First-principles data

* InN, (0001)-plane biaxial strain: +0.5%: MACE-MPA-0 (machine-learned potential) (remark: without LO-TO splitting) highest zone-center phonon 545 cm-1 [measured: InN (F-43m): highest zone-centre phonon 457 cm⁻¹ (film, Raman scattering)]